| compound | symmetry | case | theory | remark | CBM depth below vacuum [eV] | experimental value |
|---|---|---|---|---|---|---|
| SnSb2Te4 | R-3m | sheet, 1 layer | LDA | - | 4.46 | - |
| Zn2AsBr | R3m | (11-20) surface, 8.1 Å film | r2SCAN+rVV10 | - | 3.88 | - |
| wurtzite ZnO | P63mc | (10-10) surface, 11.4 Å film | PBE | - | 4.92 | electron affinity 4.6 eV ((10-10) face) |
| InGaZnO4 (11-20) | R3m | film 6.6 angstroms in thickness | LDA | - | 4.93 | - |
| Cd2HgCl6 | C2/m | sheet, 1 layer | PBEsol+D3(BJ) | - | 4.79 | - |
| ordered Sn0.5Si0.5O2 (010) | Cmmm | film 6.4 angstroms in thickness | r²SCAN | - | 5.54 | - |
| LiH (110) | Fm-3m | film 9.9 angstroms in thickness | PBE | - | 1.12 | - |
| rock salt GaN (001) | - | film 12.7 angstroms in thickness | HSE06@PBE | - | 4.17 | GaN (wurtzite, P63mc): electron affinity 4.1 eV (298 K) |
| PbSn3O4 | Amm2 | freestanding sheet, thickness 1 layer | LDA | doubtful | 2.83 | - |
| PdPtS2 | - | slab cut parallel to the (100) plane, ~9 Å slab cut parallel to the {101} planes of the tetragonal parent structure | HSE06@PBE | - | 5.24 | - |
| ZrTiO4 | I-4m2 | (100) surface, 5.8 Å film | HSE03 | - | 3.59 | - |
| SnGe2SeTe2 (11-20) | P3m1 | film 8.3 angstroms in thickness | PBE | - | 4.02 | - |
| ordered Ge0.5Sn0.5S0.5Se0.5 (11-20) | R3m | film 6.0 angstroms in thickness | LDA | - | 4.18 | - |
| ScVSi2 (100) | Pmn2_1 | film 3.6 angstroms in thickness | rSCAN | - | 4.28 | - |
| ordered GaAs0.5Sb0.5 (11-20) | P3m1 | film 8.4 angstroms in thickness | HSEsol | - | 3.74 | - |
| GaAl2PAs2 (100) | I-4m2 | film 4.0 angstroms in thickness | HSE06@PBE | - | 3.40 | - |
| Al2PAs | P3m1 | (11-20) surface, 5.9 Å film | PBE | - | 4.46 | - |
| ordered Cd0.5Zn0.5Te (11-20) | P3m1 | film 6.6 angstroms in thickness | LDA | - | 3.64 | - |
| zinc-blende ZnSe | F-43m | (110) surface, 10.0 Å film | PBE | - | 3.62 | electron affinity 4.12 eV ((110) face, photoemission ionisation energy minus band gap) |
| In2AlP2Sb (010) | Imm2 | film 10.6 angstroms in thickness | PBE0@PBE | - | 3.69 | - |
| GeO | P4/nmm | sheet, 1 layer | LDA | - | 3.82 | - |
| InSb | - | (110) film, about 9 Å thick, with P for the outermost Sb | PBEsol | - | 4.33 | - |
| ilmenite-type LiNbO3 (10-11) | - | film 13.0 angstroms in thickness | r2SCAN+D3(BJ) | - | 3.56 | LiNbO3 (R3c): electron affinity 1.5 eV |
| ordered Zr0.5Ti0.5SnS4 | P2 | freestanding sheet, N = 2 layers | PBE+D3(BJ) | - | 5.79 | - |